{"formula": "In3As2Sb", "sg": "No. 186", "xc": "HSE06", "theoretical E_gap [eV]": 0.00}
{"formula": "Pb3GeSn2", "sg": "P3m1", "xc": "HSE06", "theoretical E_gap [eV]": 0.00}
{"formula": "Sr2P2O7", "sg": "No. 12", "xc": "DSH", "theoretical E_gap [eV]": 9.28}
{"formula": "Na2CaGeCl6", "sg": "No. 146", "case": "at 2 GPa", "xc": "r²SCAN", "theoretical E_gap [eV]": 4.38}
{"formula": "Au2N2C2SO", "sg": "No. 6", "case": "+3% biaxial strain in the (001) plane", "xc": "TASK", "theoretical E_gap [eV]": 2.69}
{"formula": "ordered TiS0.25Te1.75", "sg": "No. 156", "xc": "HISS+SOC", "theoretical E_gap [eV]": 0.37}
{"formula": "NbWS3Se", "sg": "No. 156", "xc": "HSE06+D3(BJ)", "theoretical E_gap [eV]": 0.00}
{"formula": "AlTe", "sg": "No. 160", "case": "at 6 GPa", "xc": "HSE06+D3(BJ)", "theoretical E_gap [eV]": 0.82}
{"formula": "RaMgPH", "sg": "No. 156", "case": "-1% biaxial strain in the (0001) plane", "xc": "r2SCAN+D3(BJ)", "theoretical E_gap [eV]": 2.41}
{"formula": "CaMgSi", "sg": "No. 62", "xc": "HSE06", "theoretical E_gap [eV]": 0.31, "experiment": "band gap 0.26 eV (photoemission)"}
{"formula": "Ti2SnS6", "sg": "No. 164", "xc": "GGA-PBEsol", "theoretical E_gap [eV]": 0.21}
{"formula": "Pd2AuIn3", "sg": "No. 164", "xc": "BEEF-vdW", "theoretical E_gap [eV]": 0.00}